According to DFT (r2SCAN), Sr6GaGe [P-6, #174] has a volume of 38.5 Å³/atom.

According to DFT (r2SCAN), BiThO3(IO3) [P2_1/c, #14] has an electronic permittivity of 5.04.

At the derived from harmonic phonons (r2SCAN+U, with PBE+U's Born charges) level, NiCoO2 [R-3m] shows a harmonic heat capacity per volume at 298 K by r2SCAN+U of 3.61 MJ/(m³·K).

According to DFT (r2SCAN), Li3ScF6 [P321, #150] has a shear modulus of 35 GPa and a Young's modulus of 87 GPa.

At the r2SCAN+D4 level, BiCl3 [Pnnm, #58] shows a holes' least distance to the next band, among the states near their edge of 0.25 eV, a hole mass in the lightest direction of 0.98 mₑ, a hole mass in the heaviest direction of 3.11 mₑ, a holes' distance to the next band at their edge of 0.47 eV, a mean mass of the heavier carrier of 1.38 mₑ and a ratio of the heavier carrier's mean mass to the lighter one's of 1.31.

At the DFT (r2SCAN) level, NaLuW2O8 [I-4] shows a magnetic moment of 0.00 μB/atom.

In experiments on SiC (F-43m), the formation enthalpy is -65.3 kJ/mol (β, cubic, 298 K). At the hybrid DFT (HSE06) level, 3C-SiC [F-43m, #216] shows a formation energy of -0.28 eV/atom.

At the DFT (r2SCAN) level, Bi2CdSe3Cl2 [C2/m, #12] shows a calculated band gap of 0.84 eV.

At the DFT (r2SCAN) level, EuCo6Ni6B6 [R-3m, #166] shows a formation energy of -0.28 eV/atom.

At the r2SCAN+rVV10 level, PdTe4Se3 [R-3m, #166] shows a volume of 25.3 Å³/atom.

According to r2SCAN+rVV10, from the optical spectrum, BaSrPt2P2 [P-3m1, #164] has a plasma energy of the free electrons of 4.82 eV.

According to DFT (r2SCAN), GaAl7 [Fm-3m] has a volume of 16.0 Å³/atom.

In the lab, Lu2O2S (P-3m1) shows an optical gap of 4.48 eV (at an unstated temperature, by diffuse reflectance, on a powder). According to hybrid DFT (HSE06), Lu2O2S [P-3m1, #164] has a calculated band gap of 4.20 eV.

At the HSE06+D3 level, Sb2O2ClF [Cm, #8] shows a calculated band gap of 4.03 eV.

According to DFT (r2SCAN), CsCl-type ScAu has a share of sunlight that a flat surface absorbs of 41 %, a plasmonic quality −ε1/ε2 at 633 nm of 0.53, a reflectance at 633 nm of 48 %, a transmittance of daylight through a film 10 nm thick of 61 %, a contrast of the reflectance between polarisations at 633 nm of 0 points and a ratio of the second-greatest to the greatest of the three principal plasma energies of 1.

According to r2SCAN+rVV10, ZrGeTe4 [Cmc2_1, #36] has a hole mass in the lightest direction within the layers of 0.31 mₑ and a ratio of the heaviest to the lightest hole mass within the layers of 2.7.

At the DFT (r2SCAN) level, NaSbP2Se6 [P2_1, #4] shows an electronic permittivity of 6.93, a lowest optical vibration at Γ of 26 cm⁻¹ and a highest vibration at Γ, with the longitudinal shift of 526 cm⁻¹.

According to scattering in proportion to the density of states in r2SCAN with spin-orbit coupling, Y2SiCl2 [R-3m, #166] (temperature: 600, doping: 20) has a Seebeck coefficient with 10²⁰ electrons per cm³ at 600 K, with scattering in proportion to the density of states of -219 μV/K and a Seebeck coefficient with 10²⁰ holes per cm³ at 600 K, with scattering in proportion to the density of states of 224 μV/K.

At the DFT (r2SCAN) level, Ta3AlC2 MAX phase shows a root-mean-square Fermi velocity of 4.83 10⁵ m/s.

According to DFT (r2SCAN), LiPt8Ga16 [Fm-3m, #225] has a formation energy of -0.64 eV/atom.

At the DFT (r2SCAN) level, Y2Ti3MoO12 [P-1, #2] shows a calculated band gap of 2.93 eV.

According to DFT (PBEsol), Sr2ScVO6 [C2/m] has a formation energy of -3.06 eV/atom.

According to Boltzmann equation in PET-MAD, on a structure that the potential relaxed and DFT didn't, Ba2SrI4Cl2 [Pm, #6] (temperature: 300) has a share of the lattice thermal conductivity that is tunnelling between modes at 300 K by the Boltzmann equation in a learned potential of 31 %, a share of the heat-carrying phonons' scattering that is by four-phonon collisions at 300 K by the Boltzmann equation in a learned potential of 12 % and a free path beyond which half of the heat is carried at 300 K by the Boltzmann equation in a learned potential of 7.1 nm.

According to DFT (r2SCAN), HfTi2O3N2 [Cmcm] has a calculated band gap of 1.94 eV.